| crystal | symmetry | method | volume [Å³ per atom] | expt. |
|---|---|---|---|---|
| hexagonal MoWS4 | #187 | SevenNet-0+D3(BJ) (machine-learned potential) | 17.2 | - |
| alpha-bismuth | - | PET-MAD-S 1.6 (machine-learned potential) | 36.8 | volume 35.38 Å³/atom (diffraction) |